DFT results

At the DFT (PBE) level, α-Sn (Fd-3m) shows a cell volume per atom of 37 Å^3/atom. When it is measured, the volume is 34.19 Å³/atom (diffraction).
At the DFT (PBE) level, TiTaN2 (P-3m1) shows a formation energy per atom of -1.2 eV per atom.
At the PBE+D3(BJ) level, CdZn3S4 (Cm) (at 12 GPa) shows an effective mass of electrons of 0.18 m_0.
At the DFT (PBEsol) level, a sheet of In3GaSe4 (+2% biaxial strain in its plane) shows an average distance from each atom to its closest neighbor of 2.587 angstrom, a vertical distance between the top and bottom atoms of 5.244 angstrom, a minimum distance from Ga to its nearest neighbors of 2.486 angstrom and a longest Ga–X distance (X = first-shell neighbor) of 2.628 angstrom.
According to r2SCAN meta-GGA, intermetallic AuAg2Cu2In7 (P2) has a cell volume per atom of 21 Å^3/atom.
At the DFT (PBEsol) level, an ultrathin sheet of HfSnS4 (hafnium tin sulfide) (uniaxially strained by +1.5% along a shortest lattice vector) shows an elastic strain energy of 1.800 meV/atom and a σ2D (uniaxial, tensile positive) of 1.095 N/m.
According to DFT (PBE), MgHg5S3Se3 (Pm) has a cell volume per atom of 29 Å^3/atom.
At the WC level, Hf3Nb2N5 (R-3m) (at 6 GPa) shows a density of states within about 0.2 eV of the Fermi energy of 0.341 states/eV per atom.
According to r2SCAN meta-GGA, GeSnSTe (P4/mmm) (pressure: 2 GPa) has a lattice constant a of 4.197 angstrom, a length of lattice vector c of 5.771 angstrom, a ρ_calc of 5.733 g/cm3, an average distance from each atom to its closest neighbor of 2.886 angstrom, a minimum distance from Sn to its nearest neighbors of 2.886 angstrom and a longest Sn–X distance (X = first-shell neighbor) of 2.968 angstrom.
At the DFT (PBE) level, Cu shows an average distance from each atom to its closest neighbor of 2.563 angstrom, a lattice constant a of 3.625 angstrom and a mean distance between the copper site and the 12 closest atoms of 2.563 angstrom. In the lab, it shows a = 3.61 Å (fcc, 298 K).
At the DFT (PBEsol) level, zircon-type ThGeO4 (-1% [100] uniaxial strain) shows a lowest optical phonon frequency at Γ (imaginary shown as negative) of 94.04 cm-1, an average high-frequency dielectric constant of 4.046 and a n∞ (orientational average) of 2.012. As measured, unstrained ThGeO4 (I41/amd) has a refractive index of 1.954 (at 589 nm, along c, polarizing microscope).
At the SCC-DFTB (tight binding) level, cubic diamond (C) (applied [110]–[001] shear of +5.4%) shows an elastic strain energy of 32.69 meV/atom and a shear stress τ of 34.37 GPa.
According to PET-OMat-S (machine-learned potential), InGa2Al3N6 (indium gallium aluminum nitride) (Cm) (applied [010]–[100] shear of +4.5%) has an elastic strain energy of 6.939 meV/atom and a shear stress τ of 4.136 GPa.
According to PBE+D3, GaInAsSb (Pmm2) (applied [100]–[010] shear of +4.5%) has an elastic strain energy of 3.191 meV/atom and a shear stress τ of 0.790 GPa.
At the MACE-MPA-0+D3(BJ) (machine-learned potential) level, ZnS (zinc sulfide) (P3m1) shows a formation energy per atom of -0.9 eV per atom. In experiments on ZnS (zinc blende, F-43m), the formation enthalpy is -49.2 kcal/mol, or -1.07 eV/atom (298 K).
At the r2SCAN meta-GGA level, HfSn3Se8 (hafnium tin selenide) (Pm-3m) shows a ρ_calc of 6.313 g/cm3, an average distance from each atom to its closest neighbor of 2.825 angstrom, a lattice constant a of 6.745 angstrom and a mean distance between the tin site and the 8 closest atoms of 2.972 angstrom.
At the rev-vdW-DF2 level, MgAgAs-type ScAuSn shows a GH of 45.71 GPa, a VRH-averaged elastic modulus E of 117.7 GPa, an elastic modulus C11 of 137.8 GPa, an elastic modulus C12 of 69.46 GPa and an elastic modulus C44 of 55.55 GPa.
According to rev-vdW-DF2, PtWSe4 (platinum tungsten selenide) (P2/m) has a ρ_calc of 8.913 g/cm3, an average distance from each atom to its closest neighbor of 2.542 angstrom, a lattice constant a of 5.560 angstrom, a lattice parameter b of 3.547 angstrom, a length of lattice vector c of 6.567 angstrom and a ∠(a, c) of the conventional cell of 91.82 degrees.
At the PET-OMAD-S (machine-learned potential) level, Ga5AlAs6 (gallium aluminum arsenide) (P3m1) (+0.8% [1-100] uniaxial strain) shows an elastic strain energy of 0.470 meV/atom and a uniaxial stress σ (positive in tension) of 0.810 GPa.
According to rVV10, TiGaCl6 (titanium gallium chloride) (R3) has a lowest optical phonon frequency at Γ (imaginary shown as negative) of 85.06 cm-1.
According to PBE+D3(BJ), W2S3Te (Imm2) has a mh* (harmonic average over directions) of 1.490 m_0.
According to PET-OMat-S (machine-learned potential), WMoN2 (tungsten molybdenum nitride) (P6_3/mmc) ((0001) in-plane biaxial strain of -0.75%) has an elastic strain energy of 2.718 meV/atom and an average in-plane stress (σxx + σyy)/2 (tensile > 0) of -5.771 GPa.
At the SevenNet-0+D3(BJ) (machine-learned potential) level, Sc2ZnSiO6 (P2_1/c) shows a GH of 71.69 GPa, a VRH-averaged elastic modulus E of 190.3 GPa, a Poisson's ratio (Voigt–Reuss–Hill average) of 0.327, an isotropic aggregate VP of 7.660 km/s, an isotropic aggregate VS of 3.884 km/s and a Debye temperature from elastic constants of 606.5 K.
At the HSEsol level, In3GaP4 (P-43m) shows a computed lowest direct band-gap energy E_dir of 1.598 eV. As measured, In0.75Ga0.25P (P63mc) has a band gap of 1.6 eV (nanostructure, 10 K, photoluminescence assigned to band-to-band emission).